Computed values

GGA-PBEsol run on Rh₃Zn₂Sb (space group P3̄m1), uniaxial strain ∥ [112̄0]: -1.6% finished: atomic volume = 14 Å3/atom
SG4 run on In₃Ga₂BSb₆ (space group P3m1) finished: atomic volume = 30 Å3/atom
MS-B86bl run on ScHf₄Fe₅ (space group P4/mmm) finished: atomic volume = 15 Å3/atom
HSE06 run on Rb₃CoH₆ (space group Fm3̄m) finished: atomic volume = 16 Å3/atom
MACE-MPA-0 (machine-learned potential) run on CuIn₂PtO₆ (space group R3) finished: atomic volume = 12 Å3/atom
MACE-MPA-0 (machine-learned potential) run on Pt2PdTeSe5 (space group Cm) (remark: doubtful: it relaxed to a cell whose proportions differ from the given one's by over 8%) finished: atomic volume = 23 Å3/atom
GGA-PBEsol run on Ta₂O₅ (tantalum(V) oxide) (space group C2/m) finished: atomic volume = 18 Å3/atom; vs experimental value: Ta2O5 (Pmmm): volume 12.73 Å³/atom (diffraction)
rev-vdW-DF2 run on PbS (lead sulphide) (space group P6₃mc) finished: atomic volume = 29 Å3/atom; vs experimental value: PbS (Fm-3m): volume 26.15 Å³/atom (diffraction)
GGA-PBEsol run on BaCuSeO₆ (space group P312) finished: atomic volume = 14 Å3/atom
PET-OMat-S (machine-learned potential) run on Ag2CdSnSe3Te (space group Amm2) finished: atomic volume = 31 Å3/atom
HSE06 run on V7Fe (space group I4/mmm) finished: atomic volume = 13 Å3/atom
HSE06+D3(BJ) run on C₇H₁₀NO₅P (space group P1̄), under an applied pressure of 2 GPa finished: atomic volume = 8 Å3/atom; vs experimental value: C7H10NO5P (P-1) at ambient pressure: volume 9.23 Å³/atom (100 K, diffraction)
r²SCAN run on Nb₂W₅ (space group R3̄m), ε_biax = +1% in the (112̄0) plane finished: atomic volume = 17 Å3/atom
r²SCAN+rVV10 run on MgSn₃O₄ (space group P4mm) finished: atomic volume = 17 Å3/atom
HSE06 run on AgPbSeF (space group P4/nmm) finished: atomic volume = 20 Å3/atom
GGA-PBEsol run on A15 Nb₃Si finished: atomic volume = 16 Å3/atom; vs experimental value: Nb3Si (Pm-3m): volume 18.79 Å³/atom (diffraction)